Simulation summary

When CaSb2S4 (R-3m) is calculated with hybrid DFT (HSE06), the theoretical band gap is 1.62 eV.

We ran DFT (r2SCAN) on beta-In2Se3 and found that its average volume per atom is 26.5 A^3/atom. When In2Se3 (R-3m) is measured, the volume is 27.85 Å³/atom (diffraction).

We ran G0W0 with spin-orbit coupling on AgReO4 (I41/a) and found that its theoretical band gap is 3.74 eV.

When LuHSe2 (Cmc21) is calculated with r2SCAN+D3, the average volume per atom is 24.6 A^3/atom.